Calculated properties

Compound, Space group, Theory, Result, measured
CrGd6Si2S14, "P1, no. 1", r²SCAN, energy of formation -1.85 eV/atom, -
Ni4Ca2Ge3P, "P-4m2, no. 115", r²SCAN, interband ε2 (0.5 eV) 69; interband ε2 (0.75 eV) 44; interband ε2 (1 eV) 37; interband ε2 (1.25 eV) 26; interband ε2 (1.5 eV) 15; interband ε2 (2 eV) 9.7, -
NpPb2TlBr8, "P2/m, no. 10", r²SCAN+U, volume 38.4 Å³/atom, -
CrFe2Ni9, P4/mmm, r²SCAN, mean Bader charge (Cr) 0.82 e; mean Bader charge (Fe) 0.52 e; mean Bader charge (Ni) -0.21 e, -
Ga2RuSc6, "P-62m, no. 189", r²SCAN, magnetisation 0.030 T; spin polarisation at Fermi level 16 %, -
SnSe2 (tin diselenide), "I-42d, no. 122", r²SCAN+rVV10, electron mass (in the ab plane) 0.23 m_e; electron mass (along c) 0.26 m_e, "SnSe2 (P-3m1): electron mass = 0.4 m_e (single crystal, effective mass, n-type, uncertainty 0.2); SnSe2 (trigonal, P-3m1): electron mass = 2.9 m_e (density-of-states)"
CaMgAu2, R-3m, r²SCAN, permittivity at 633 nm (ε1) -9.1; permittivity at 633 nm (ε2) 12, -
Ba2CaAsO6, Fm-3m, r²SCAN, reflectance (450 nm) 8 %; reflectance (550 nm) 7 %; reflectance (633 nm) 5 %; reflectance (650 nm) 5 %, -
Cs3MgBr6, Cmc21, r²SCAN+rVV10, field gradient Vzz (Mg) 0.91 ×10²¹ V/m²; field gradient's asymmetry (Mg) 0.09; quadrupole coupling size (Mg) 4.38 MHz; highest NQR line (Mg) 1.31 MHz, -
Ir4SrP3, "P4/mmm, no. 123", r²SCAN, unscreened plasma energy of free electrons 4.39 eV; least unscreened plasma energy over polarisations 3.17 eV; lowest plasmon 19.25 eV; sunlight absorbed by an opaque piece 50 %; daylight through a 10 nm film 25 %; width of hyperbolic range 0.00 eV, -
Zr2PdCu3In2, P-4m2, r²SCAN, colour CIELAB (L*) 70; colour CIELAB (a*) 6; colour CIELAB (b*) 2; colour CIELAB (C*) 7, -
Sc8AsP3Se4, "R-3m, no. 166", r²SCAN, interband ε2 (3 eV) 7.9; interband ε2 (5 eV) 9.9, -
Ca2IrInC, P4/mmm, r²SCAN, unscreened plasma energy of free electrons 4.22 eV; least unscreened plasma energy over polarisations 3.87 eV; lowest plasmon 9.33 eV; plasmonic quality −ε1/ε2 at 633 nm 0.08; sunlight absorbed by an opaque piece 43 %; daylight through a 10 nm film 29 %, -
C12H12N2OS, "P21, no. 4", r²SCAN+rVV10, quadrupole coupling size (S) 35.3 MHz; highest NQR line (S) 18.6 MHz, -
C8H13NO3S, "P21, no. 4", r²SCAN+rVV10, mean electron mass 1.30 m_e, -
Fe2YbSi2, "I4/mmm, no. 139", r²SCAN, states at the Fermi level per eV per atom of its element (Yb 5d) 0.28; states at the Fermi level per eV per atom of its element (Yb 4f) 2.55; states at the Fermi level per eV per atom of its element (Fe 3d) 0.48; states at the Fermi level per eV per atom of its element (Si 3p) 0.22, -
MgAl2O4 (magnesium aluminate), "P3m1, no. 156", r²SCAN, energy of formation -3.23 eV/atom, "MgAl2O4 (Fd-3m): formation enthalpy = -2299 kJ/mol (298 K, NIST-JANAF thermochemical tables)"
K2EuC2O6, "R-3m, no. 166", r²SCAN, distance to the next valence band of its spin 0.00 eV, -
CuPd4Nb, "C2/m, no. 12", r²SCAN, mean Bader basin volume (Nb) 12.6 Å³; mean Bader basin volume (Pd) 16.1 Å³; mean Bader basin volume (Cu) 11.7 Å³, -
Zn2RhY8, "C2/m, no. 12", r²SCAN, resistivity times mean free path along worst axis 39.7 ×10⁻¹⁶ Ω m²; spin polarisation of current 13 %, -
Gd5Pt3, P63/mcm, r²SCAN, nearest neighbours (Gd–Pt) 2.91 Å, -
Ce2Te4O11Cl2, "P-1, no. 2", r²SCAN, bulk over shear modulus 1.53; longitudinal sound speed 3.16 km/s; transverse sound speed 1.87 km/s; mean sound speed 2.07 km/s; Debye temperature 231 K; minimum lattice thermal conductivity 0.54 W/(m K), -
VIn2Cl5, "Imm2, no. 44", r²SCAN+U+rVV10 shifted to the HSE06 gap, calculated onset above band gap 0.39 eV; onset of direct absorption at 10 per μm 4.37 eV; direct absorption at 589 nm 0.00 per μm; efficiency of an ideal solar cell 0.5 μm thick by direct absorption 7.9 %, -
Zn3P6N12Cl, "R3m, no. 160", r²SCAN, magnetisation 0.042 T; spin polarisation at Fermi level -95 %, -
Pt2RhNi9, "P4/mmm, no. 123", r²SCAN, energy of formation -0.06 eV/atom, -
CdSr2P2, "Cmc21, no. 36", r²SCAN+rVV10, energy above hull 0.0 meV/atom; cohesive energy 3.56 eV/atom; density 4.35 g/cm³, -
Sn2InMg9, "P4/mmm, no. 123", r²SCAN, states at Fermi level with spin-orbit coupling 0.32 per eV per atom, -
LiV3O8, P21/m, r²SCAN, energy above hull 0.0 meV/atom; cohesive energy 5.70 eV/atom; density 3.55 g/cm³, -
orthorhombic dysprosium manganite, -, r²SCAN+U shifted to the HSE06 gap, refractive index at long wavelengths 2.23; electronic permittivity 4.99; refractive index at 589 nm 2.38; birefringence at long wavelengths 0.131; birefringence at 589 nm 0.216; onset of direct absorption at 1 per μm 2.69 eV, -
Pb2(HF2)(PF6)F2, P-1, r²SCAN+rVV10, mean Bader charge (Pb) 1.66 e; mean Bader charge (P) 4.00 e; mean Bader charge (H) 0.74 e; mean Bader charge (F) -0.80 e, -
MoTa2, "P4/mmm, no. 123", r²SCAN, unscreened plasma energy of free electrons 6.77 eV; least unscreened plasma energy over polarisations 5.07 eV; lowest plasmon 14.63 eV; plasmonic quality −ε1/ε2 at 633 nm 0.15; sunlight absorbed by an opaque piece 35 %; daylight through a 10 nm film 25 %, -
LuCl3, R-3, r²SCAN+rVV10, mean electron mass 1.90 m_e, -